First-principles data

formula  symmetry  system  functional  remark  result  experimental value
Janus SnSSe  P3m1  two-dimensional structure, 4 monolayers  HSE06  doubtful  electron affinity 4.88 eV  -
rhombohedral NbTaLi$_{2}$O$_{6}$  R3  -  MACE-MPA-0+D3(BJ) (machine-learned potential)  -  formation energy -2.81 eV/atom  -
(110) delta′-Ti$_{2}$N surface  -  4.4 Å thin film  LDA  doubtful: it includes the strain energy of another functional's geometry  surface energy 3.32 J/m2  -
tetragonal Ni$_{3}$Si  P4/mmm  neutral Ni vacancy (VNi) (site 2 of 2), biaxial ε$_{∥}$ = +2% on (001), 32 atoms/cell  PBEsol  -  mean outward shift of the defect site's first shell of neighbours -0.030 Å; largest shift of a host atom 0.053 Å  -
Mg2SSe  R3m  (11-20) surface, 18.2 Å film  LDA  -  surface energy 0.62 J/m2  -
orthorhombic ordered Hf$_{0.5}$Ti$_{0.5}$Si$_{2}$  F222  Zr dopant on a Hf site (ZrHf), 1 of 6 replaced  PBE  -  lattice constant a 4.950 Å; lattice constant b 8.484 Å; lattice constant c 8.776 Å; mean distance from the doped site to its 10 nearest neighbours 2.766 Å; change in volume per atom 0.197 %  -
MoTe2  P21/m  -  r²SCAN+D3(BJ)  -  volume 25.6 Å³/atom  MoTe2 (P63/mmc): volume 24.96 Å³/atom (diffraction)
(11-20) rhombohedral Sn$_{4}$C$_{3}$Ge surface  R3m  7.5 Å thin film  PBE  -  ionization energy 4.52 eV  -
trigonal HfB$_{2}$  P-3m1  neutral Hf vacancy (VHf), 54-atom host supercell, B-rich regime  PET-OMat-S (machine-learned potential)  -  formation energy 1.84 eV  -
(001) monoclinic ordered PtGe$_{0.5}$Si$_{0.5}$ surface  P2$_{1}$  16.3 Å thin film  PBEsol  -  density of states within about 0.2 eV of the Fermi level 0.310 states/eV per atom  -
delta-CdI$_{2}$O$_{6}$  -  two-dimensional structure, 1L nanosheet  LDA  -  calculated band gap 3.20 eV  -
Ti3HfCN3  R3m  neutral N vacancy (site 3 of 3), 32-atom cell, from the pure elements  PBE  -  formation energy 2.49 eV  -
chalcopyrite ZnSnAs2  I-42d  (110) surface, 4.1 Å film  HSE06  -  ionization energy 5.50 eV  -
tetragonal AlSc$_{2}$N$_{3}$  I4/mmm  neutral Al on the Sc site (AlSc), pure-element reservoirs, 30-atom supercell  LDA  doubtful: it includes the strain energy of another functional's geometry  formation energy 2.15 eV  -
Sb4Ga2Se6Te3  Cm  sheet, 1 layer  PBE+D3(BJ)  -  calculated band gap 0.68 eV  -
rhombohedral perovskite CsGeBr$_{3}$  -  Ag dopant on a Ge site (AgGe), 1 of 7 replaced  PBEsol  -  substitution energy 0.86 eV  -
rhombohedral Al$_{6}$Zn  R-3m  neutral interstitial N atom (N$_\text{i}$), 28-atom host supercell, Al-rich regime  PBE  -  formation energy -0.83 eV  -
(11-20) trigonal LuLaO$_{3}$ surface  P3m1  3.7 Å thin film  PBEsol  -  electron affinity 1.62 eV  -
monoclinic ordered Sn$_{0.75}$Si$_{0.25}$O$_{2}$  C2/m  -  WC  -  formation energy -1.92 eV/atom  -
(010) orthorhombic Mo$_{5}$Nb surface  Cmmm  6.7 Å thin film  PBE  -  density of states within about 0.2 eV of the Fermi level 0.961 states/eV per atom  -
TiO2  P6222  -  r²SCAN  -  mean electron effective mass 1.21 m_e  TiO2 (anatase, I41/amd): electron mass 1 m_e (single crystal)
monoclinic Mo$_{2}$WS$_{6}$  Cm  two-dimensional structure, 1L nanosheet  PBE+D3(BJ)  -  hole mass (harmonic mean over directions) 0.537 m_e  -
1:2 ordered perovskite Nb$_{2}$MgBa$_{3}$O$_{9}$  -  neutral Ba vacancy (VBa) (site 1 of 2), supercell size: 30 atoms  r²SCAN  -  net spin moment of the cell 1.998 μB; largest spin moment on one atom 0.371 μB  -
(110) tetragonal ordered Ge$_{0.5}$Si$_{0.5}$O$_{2}$ surface  I4$_{1}$md  6.5 Å thin film  PBE  doubtful: it includes the strain energy of another functional's geometry  surface energy 0.86 J/m2  -